Simulation summary

Calculations on In₂NP (P3m1) (-0.75% biaxial strain parallel to (0001)) with DFT (PBEsol) yield an atomic volume of 19.9 Å^3/atom.

Calculations on ordered NbNiSi₀.₇₅Ge₀.₂₅ (I4mm) with MACE-MPA-0 (machine-learned potential) yield an atomic volume of 14.0 Å^3/atom.

With DFT (PBEsol), we obtain for Cd6Se4TeS (Cm) an atomic volume of 28.6 Å^3/atom.

With rVV10, we obtain for AgBrCl (P2₁/m) (uniaxial strain ∥ [010]: -1%) an atomic volume of 26.2 Å^3/atom.

Calculations on ordered Ge₀.₅Sn₀.₅S₀.₇₅Se₀.₂₅ (Cm) with DFT (PBEsol) yield an atomic volume of 22.1 Å^3/atom.

With HSE06 hybrid DFT, we obtain for Ba₂SrMn₂O₈ (R3̄m) (-1.5% biaxial strain parallel to (0001)) an atomic volume of 14.8 Å^3/atom.

Calculations on Cd₄SnS₅ (I4/mmm) with HISS yield an atomic volume of 20.9 Å^3/atom.

Calculations on RbNaMgO₂ (C2/c) with DFT (PBEsol) yield an atomic volume of 15.8 Å^3/atom.

With DFT (PBEsol), we obtain for Sr4BaS5 (I4/mmm) an atomic volume of 27.7 Å^3/atom.

With SevenNet-0 (machine-learned potential), we obtain for TaNb3Co4Si4 (P-43m) an atomic volume of 15.0 Å^3/atom.

With DFT-LDA, we obtain for TiPd₂ (I4/mmm) an atomic volume of 14.5 Å^3/atom.

Calculations on CuGaW₂O₆ (R3) with r2SCAN meta-GGA yield an atomic volume of 10.4 Å^3/atom.

Calculations on InAlP2 (P3m1) (-0.75% uniaxial strain along [0001]) with GFN1-xTB (tight binding) yield an atomic volume of 23.7 Å^3/atom.

Calculations on Ta₂CTe₂ (R3̄m) with DFT-LDA yield an atomic volume of 19.2 Å^3/atom.

Calculations on MnGa (P213) with HISS (remark: doubtful) yield an atomic volume of 17.3 Å^3/atom.

Calculations on hexagonal diamond Si (P6₃/mmc) with DFT-LDA yield an atomic volume of 19.8 Å^3/atom. As measured, Si (Fd-3m) has a volume of 20.02 Å³/atom (diffraction).